According to DFT (r2SCAN), YGe3N5 (space group P-6m2) has a volume per atom of 12 Å³/atom.
At the r2SCAN+rVV10 level, the bismuth manganese indium telluride BiMnInTe4 (space group P3m1) shows a volume per atom of 33 Å³/atom.
According to r2SCAN+rVV10, Fr2SrCdAt6 (space group P-3m1) has a volume per atom of 48 Å³/atom.
According to r2SCAN+rVV10, Li12Mo6O23(O2) (space group P1) (no spin) has a volume per atom of 13 Å³/atom.
At the DFT (r2SCAN) level, the chromium boride Cr4B (space group P4/mcc) shows a volume per atom of 13 Å³/atom.
At the r2SCAN+rVV10 level, CuSc2TeO6 (space group P-1) shows a volume per atom of 12 Å³/atom.
At the DFT (r2SCAN) level, the lithium tantalum chloride Li6Ta3Cl13 (space group Fm-3m) shows a volume per atom of 23 Å³/atom.
At the DFT (r2SCAN) level, YMgIr2BeZn (space group Cm) shows a volume per atom of 16 Å³/atom.
According to DFT (r2SCAN), NaTmGe (space group Pnma) has a volume per atom of 26 Å³/atom.
At the DFT (r2SCAN) level, the aluminum hafnium vanadium oxide AlHfVO6 (space group Pnc2) shows a volume per atom of 10 Å³/atom.
At the r2SCAN+U level, the cesium copper magnesium fluoride Cs3Cu5Mg3F24 (space group Cm) shows a volume per atom of 15 Å³/atom.
According to DFT (r2SCAN), face-centered cubic Gd has a volume per atom of 35 Å³/atom. Measurements on Gd (P63/mmc) find a volume of 33.10 Å³/atom (diffraction).
At the DFT (r2SCAN) level, La3Hf4N3 (space group P3) shows a volume per atom of 20 Å³/atom.
According to DFT (r2SCAN), the strontium manganese titanium nitride SrMnTiN3 (space group C2/m) has a volume per atom of 13 Å³/atom.
According to DFT (PBEsol), TiTa3C (space group P21/m) has a volume per atom of 15 Å³/atom.
According to DFT (r2SCAN), SrNiAg intermetallic (space group I4/mmm) has a volume per atom of 23 Å³/atom.